At the DFT-PBEsol level, AsNNbTa in Pmm2 shows a N(E) within ~0.2 eV of E$_F$ of 0.151 states/eV per atom, a G$_{VRH}$ of 129.5 GPa, a VRH-averaged elastic modulus E of 328.6 GPa, a ν$_H$ of 0.269, a longitudinal wave velocity of the polycrystalline aggregate of 6.141 km/s and a S-wave velocity of the polycrystalline material of 3.453 km/s.

At the DFT-r2SCAN level, Ag$_2$Cs$_2$S$_4$Ti in C222 shows a calculated density of 4.283 g/cm³, a ⟨d$_{NN}$⟩ of 2.631 Å, an a-axis lattice constant of 6.077 Å, a b-axis lattice constant of 13.88 Å, a c lattice constant of 6.045 Å and a mean Cs-site bond distance (CN = 18) of 3.962 Å.

According to DFT-HSE06, PtNiGe2 in Pmc21 has an E$_{form}$ of -0.47 eV/atom.

According to DFT-r2SCAN, nickel disilicide in Fm-3m has an a-axis lattice constant of 5.385 Å, a calculated density of 4.885 g/cm³, a ⟨d$_{NN}$⟩ of 2.332 Å and a mean bond length at the Ni site for 8-fold coordination of 2.332 Å. As measured, it has a = 5.395 Å (fluorite) and a density of 4.8 g/cm³ (300 K).

At the PET-OMat-S (machine-learned potential) level, AlBiHNa in P6$_3$mc shows an atomic volume of 24.4 Å^3/atom.

According to PET-OMat-S (machine-learned potential), cadmium(II) selenide in I4/m has a lowest Γ-point phonon frequency excluding acoustic modes (imaginary reported as negative) of 27.64 cm⁻¹.

At the DFT-r2SCAN level, AgCu$_3$Ir in Cm shows an atomic volume of 13.3 Å^3/atom.

According to DFT-r2SCAN, ordered In$_{0.8}$Ga$_{0.2}$P$_{0.2}$As$_{0.8}$ in R3m (remark: without LO-TO splitting) has an ω$_{max}$(Γ) of 347 cm⁻¹.

At the DSH level, ordered In$_{0.25}$Ga$_{0.25}$Al$_{0.5}$N in P-42m (biaxially strained by +1% in the (001) plane) shows a calculated lowest direct band-gap energy E$_{dir}$ of 3.467 eV.

At the DFT-PBEsol level, BrClH$_4$MgO$_2$ in Cm shows a lowest Γ-point phonon frequency excluding acoustic modes (imaginary reported as negative) of 52.94 cm⁻¹, a direction-averaged optical dielectric constant of 2.595 and a directionally averaged long-wavelength refractive index of 1.611.

At the DFT-r2SCAN level, Al3P2As in P3m1 (+1.5% uniaxial strain along [1-100], other dimensions held) shows a strain energy of 2.364 meV atom⁻¹ and a tension-positive uniaxial stress of 2.366 GPa.

At the DFT-r2SCAN level, ordered Ga$_{0.75}$Al$_{0.25}$As$_{0.5}$Sb$_{0.5}$ in R3m (remark: without LO-TO splitting) shows an ω$_{max}$(Γ) of 362 cm⁻¹.

According to DFT-r2SCAN, Li$_2$SbSc in P4/mmm has an E$_{form}$ of -0.62 eV/atom.

According to DFT-HSE06, CaFeOS in P2$_1$ (biaxially strained by -1.2% in the (100) plane) has an atomic volume of 17.6 Å^3/atom. Measurements on unstrained CaFeOS (P63mc) find a volume of 17.29 Å³/atom (293 K, diffraction).

At the DFT-PBEsol level, CdS$_2$Sn in C2/m (+2.4% biaxial strain in (001), no Poisson relaxation) (remark: without LO-TO splitting) shows an ω$_{max}$(Γ) of 232 cm⁻¹.

At the B1WC level, ordered BeHg$_{0.5}$Zn$_{0.5}$Te$_2$ in Pmm2 shows a calculated lowest direct band-gap energy E$_{dir}$ of 2.257 eV.

According to DFT-PBEsol, Ga2InNSb2 in Imm2 (remark: without LO-TO splitting) has an ω$_{max}$(Γ) of 578 cm⁻¹.

At the r2SCAN+SOC level, Fe$_2$PdPt in P4/mmm shows a N(E) within ~0.4 eV of E$_F$ of 0.638 states/eV per atom, a maximum atom-resolved spin moment of 3.232 Bohr magnetons and a highest atom-resolved orbital moment m$_L$ in absolute value of 0.092 Bohr magnetons.

According to MACE-MPA-0 (machine-learned potential), LaPt$_2$Zn$_2$ in P4/mmm has an E$_{form}$ of -0.83 eV/atom.

According to DFT-HSE06, nickel tungsten oxide in P2/c (biaxially strained by +0.75% in the (010) plane) (remark: not the ground state) has a maximum atom-resolved spin moment of 1.761 Bohr magnetons, a strain energy of 1.083 meV atom⁻¹ and an average in-plane stress (σ$_{xx}$ + σ$_{yy}$)/2 (tensile > 0) of 2.168 GPa. When unstrained NiWO4 (P2/c) is measured, the ordered moment is 2.25 μB (single crystal, for Ni, single-crystal neutron diffraction).

According to DFT-PBEsol, AlVW in P3m1 has a bulk modulus B$_0$ of 207 GPa.

At the DFT-PBEsol level, ordered Lu$_2$Se$_{2.5}$S$_{0.5}$ in P-1 shows a calculated density of 7.402 g/cm³, a ⟨d$_{NN}$⟩ of 2.711 Å, an a-axis lattice constant of 6.723 Å, a b-axis lattice constant of 6.741 Å, a c lattice constant of 6.776 Å and a mean Lu-site bond distance (CN = 6) of 2.753 Å.

At the DFT-r2SCAN level, AlO$_6$ScSr$_2$ in Fm-3m shows a ν$_H$ of 0.295, a longitudinal wave velocity of the polycrystalline aggregate of 7.292 km/s, a S-wave velocity of the polycrystalline material of 3.930 km/s and a Θ$_D$ (elastic) of 565.9 K.

At the r2SCAN+rVV10 level, Ta2NiAl3 in P63/mmc shows an E$_{form}$ of -0.53 eV/atom.

According to DFT-r2SCAN, LaIrAl6 in P4/mmm has an E$_{form}$ of -0.61 eV/atom.

At the DFT-r2SCAN level, KBeAs in P-6m2 shows an E$_{form}$ of -0.54 eV/atom.

At the DFT-r2SCAN level, CLaTi in Pmmn shows an atomic volume of 21.0 Å^3/atom.

According to r2SCAN+D3(BJ), lanthanum indium oxide in P6$_3$/mmc has a low-frequency dielectric constant of 18.6. Measurements on LaInO3 (orthorhombic perovskite, Pnma) find a static permittivity of 23.7 (single crystal).

According to DFT-PBEsol, MgCd4S2Te3 in R3m has an atomic volume of 29.9 Å^3/atom.

At the DFT-r2SCAN level, Ag$_2$SnTe$_4$Zn in I-4 shows a lowest Γ-point phonon frequency excluding acoustic modes (imaginary reported as negative) of 29.19 cm⁻¹.

According to PET-OMat-S (machine-learned potential), AgAl$_4$Cu in P4/mmm has an ω$_{max}$(Γ) of the simulation cell of 310.2 cm⁻¹.

According to MACE-MPA-0 (machine-learned potential), CoHfP in P-62m has an atomic volume of 13.6 Å^3/atom.